formula; symmetry; case; theory; remark; result; experiment
AgCd2InS4; Cm, monoclinic; -; r2SCAN+rVV10; -; "lattice thermal conductivity along a at 300 K by the Boltzmann equation in r2SCAN 0.96 W/(m K); lattice thermal conductivity along b at 300 K by the Boltzmann equation in r2SCAN 1.50 W/(m K); lattice thermal conductivity along c at 300 K by the Boltzmann equation in r2SCAN 0.96 W/(m K); free path beyond which half of the heat is carried at 300 K by the Boltzmann equation in r2SCAN 7.0 nm; mean lattice thermal conductivity with one isotope of each element at 300 K by the Boltzmann equation in r2SCAN 1.14 W/(m K); share of the heat-carrying phonons' scattering that is by four-phonon collisions at 300 K by the Boltzmann equation in r2SCAN 36.6 %"; -
TiCrAs2; P-3m1, trigonal; -; r2SCAN, with independent particles; -; "film's extinction coefficient k at 365 nm 2.25; film's refractive index n at 365 nm 2.82"; -
Li3AgS2; Ibam, orthorhombic; -; HSE06; -; magnetic moment 0.00 μB per atom; -
Y4HgTe3; R-3m, rhombohedral; -; r2SCAN+rVV10, from the optical spectrum; -; plasma energy of the free electrons 3.43 eV; -
In2TeS4; I4/m, tetragonal; -; Boltzmann equation in r2SCAN+rVV10; -; "ratio of the best direction's lattice thermal conductivity to the worst's at 300 K by the Boltzmann equation in r2SCAN 1.14; lattice thermal conductivity in its worst direction at 300 K by the Boltzmann equation in r2SCAN 3.97 W/(m K); mean width of the phonons, as a share of their frequency, in r2SCAN with dispersion forces at 300 K 2.9 %; mean lattice thermal conductivity at 300 K by the Boltzmann equation in r2SCAN 4.16 W/(m K)"; -
Pr2SbO2; I4/mmm, tetragonal; -; PBEsol; -; volume 21.8 Å³ per atom; -
Bi2FeGaO6; R3, rhombohedral; -; HSE06, on the structure from r2SCAN+U; -; electronic permittivity 5.72; -
NiCuAl; Cmcm, orthorhombic; -; r²SCAN; -; "width of the hyperbolic range of photon energy 0.00 eV; chroma C* 23; lightness L* 79.2; redness a* 2; yellowness b* 23; least plasma energy over polarisations 5.00 eV"; -
Cu2Ga2Se3S; C2; -; strained cells' levels (r2SCAN, without spin-orbit coupling); -; electrons' deformation potential 6.8 eV; -
NaBeAs; P63/mmc, hexagonal; temperature: 900, bands: hse06, carriers: holes, doping: 19; AMSET without the carriers' screening of phonons (r2SCAN's bands fitted to HSE06's, without spin-orbit coupling); -; "Seebeck coefficient with 10¹⁹ holes per cm³ at 900 K by AMSET 501 μV/K; peak power factor with holes at 900 K by AMSET 30.9 μW/(cm K²); peak power factor with holes at 900 K by AMSET along the best axis 43.1 μW/(cm K²); ratio of the best axis's peak power factor with holes at 900 K by AMSET to the worst axis's at that doping 6.0; peak figure of merit with holes at 900 K for an assumed lattice 1.19"; -
dhcp praseodymium; -; -; Meep, on r2SCAN; -; "contrast of the mask's dense lines 95.5 %; mask's difference in best focus between two pitches 19.3 nm"; -
La5Si3N9; Cmce, orthorhombic; -; r2SCAN with the gap of HSE06, with independent particles; -; "film's extinction coefficient k at 365 nm 0.13; film's refractive index n at 365 nm 3.12"; -
Cd2SeS; P3m1, trigonal; -; r²SCAN; -; electronic permittivity by r2SCAN 5.91; -
aluminum selenide (0001) surface; R-3m, rhombohedral; -; r2SCAN+rVV10; -; surface energy 0.14 J/m²; -
MgCd4O5; I-4; -; r²SCAN; -; lattice thermal conductivity in its best direction at 300 K by the Boltzmann equation in r2SCAN 8.32 W/(m K); -
CaRh5As2; Immm, orthorhombic; -; r²SCAN; -; volume 16.3 Å³ per atom; -
Ni3Ga7; Im-3m, cubic; -; PBEsol; -; bulk modulus 119 GPa; -
alpha-lanthanum metaborate; -; -; r2SCANh; -; "calculated least direct gap 6.93 eV; calculated band gap with spin-orbit coupling 6.91 eV; density 4.23 g/cm³; energy above competing phases 7 meV/atom"; density 4.219 g/cm³ (single crystal, calculated from X-ray cell)
AsCl2F; Pnma, orthorhombic; -; r²SCAN; -; "shear modulus 3 GPa; Young's modulus 8 GPa"; -
Li2CuSb (110) surface; F-43m, cubic; -; r²SCAN; -; surface energy 0.57 J/m²; -
Sr3Ga2P4; C2/c, monoclinic; -; ensemble Monte Carlo (on r2SCAN's valleys corrected by HSE06); with couplings borrowed from higher states; "maximum drift velocity of electrons at 600 K 0.237 10⁷ cm/s; field at which electrons reach 90% of their maximum velocity at 600 K 190 kV/cm; electron mobility along the field by Monte Carlo at 600 K 21 cm²/(V s); mean energy of electrons at 100 kV/cm and 600 K 0.144 eV; mean velocity of electrons over their first 50 nm at 100 kV/cm and 600 K 0.16 10⁷ cm/s; drift velocity of electrons at 100 kV/cm and 600 K 0.16 10⁷ cm/s"; -
scandium antimonide; P63/mmc, hexagonal; -; r2SCAN+rVV10; -; "shear modulus 43 GPa; Young's modulus 108 GPa"; -
HoWB4; Pbam, orthorhombic; -; r²SCAN; -; "lattice thermal conductivity in its best direction at 300 K by the Boltzmann equation in r2SCAN 45.66 W/(m K); rise in the lattice thermal conductivity in r2SCAN at 300 K with one isotope of each element 4.7 %"; -
ilmenite-type zinc metatitanate; -; -; r2SCAN+rVV10 with independent particles and HSE06's gap, at 589 nm; -; "birefringence at 589 nm, if that lies below the direct gap 0.163; refractive index at 589 nm, if that lies below the direct gap 2.27"; -
In2SnO5; Cmcm, orthorhombic; -; r2SCANh; -; calculated band gap 2.85 eV; -
ZrTe4; P4/mcc, tetragonal; -; r2SCAN with spin-orbit coupling; -; "distance between the Fermi level and the nearest Weyl or Dirac point by r2SCAN 0.50 eV; separation of the Weyl points nearest the Fermi level by r2SCAN 0.00 Å⁻¹"; -
NaMnF4; P21/c, monoclinic; -; HSE06; -; volume 13.1 Å³ per atom; volume 12.81 Å³/atom (diffraction)
Zr2ON2; C2/m, monoclinic; -; HSE06; -; calculated least direct gap 3.14 eV; -
SnGeSe2; Pmc21, orthorhombic; -; AMSET without the carriers' screening of phonons (r2SCAN's bands fitted to HSE06's, with spin-orbit coupling); -; "share of polar phonons in the pure crystal's scattering of holes at 600 K 89 %; ratio of the best axis's peak power factor with holes at 600 K by AMSET to the worst axis's at that doping 2.7; peak power factor with holes at 600 K by AMSET along the best axis 18.2 μW/(cm K²); conductivity with 10¹⁹ holes per cm³ at 600 K by AMSET 25 S/cm; mobility with 10¹⁹ holes per cm³ at 600 K by AMSET 16 cm²/(V s)"; -
Sr2Hf7O16; R-3, rhombohedral; -; r²SCAN; -; lattice thermal conductivity in its best direction at 300 K by the Boltzmann equation in r2SCAN 6.63 W/(m K); -
LiSc3O4 (001) surface; I4/mmm, tetragonal; -; r²SCAN; -; surface energy 1.12 J/m²; -
CuIn2AsTe2; I-4m2, tetragonal; -; r²SCAN; -; electronic permittivity by r2SCAN 13.64; -